{"compound": "rock-salt YbS", "space_group": "Fm-3m", "method": "BLYP", "volume [Å³/atom]": 23.3, "observed": "volume = 22.87 Å³/atom (diffraction)"}
{"compound": "chalcopyrite CuGaSe2", "method": "PBEsol, at 300 K with vibrations, on the crystal relaxed again in that", "volume [Å³/atom]": 21.7, "observed": "volume = 21.76 Å³/atom (293 K, diffraction)"}
{"compound": "Sr(OH)2", "space_group": "Pnma", "method": "optB88-vdW", "volume [Å³/atom]": 11.7}
{"compound": "Cr5B3", "space_group": "I4/mcm", "method": "PBE+D3", "volume [Å³/atom]": 8.9, "observed": "volume = 9.91 Å³/atom (diffraction)"}
{"compound": "millerite (NiS)", "space_group": "R3m", "method": "rVV10", "volume [Å³/atom]": 14.3, "observed": "volume = 13.96 Å³/atom (diffraction)"}
{"compound": "Hf2Au", "space_group": "I4/mmm", "method": "vdW-DF3-opt2", "volume [Å³/atom]": 20.1, "observed": "volume = 20.19 Å³/atom (diffraction)"}
{"compound": "Pt2B", "space_group": "P6_3/mmc", "method": "DFT (LDA)", "volume [Å³/atom]": 12.3}
{"compound": "P-phase NaNbO3", "space_group": "Pbcm", "method": "hybrid DFT (HSE06)", "volume [Å³/atom]": 11.8, "observed": "volume = 11.88 Å³/atom (diffraction)"}
{"compound": "pyrophanite (MnTiO3)", "space_group": "R-3", "method": "optB88-vdW", "volume [Å³/atom]": 10.8, "observed": "volume = 10.89 Å³/atom (diffraction)"}
{"compound": "ZnCo2O4", "space_group": "Fd-3m", "method": "DFT (r2SCAN)", "volume [Å³/atom]": 9.3}
{"compound": "C15 ScAl2", "space_group": "Fd-3m", "method": "SCAN", "volume [Å³/atom]": 17.9}
{"compound": "RuGa2", "space_group": "Fddd", "method": "DFT (PBEsol)", "volume [Å³/atom]": 13.9}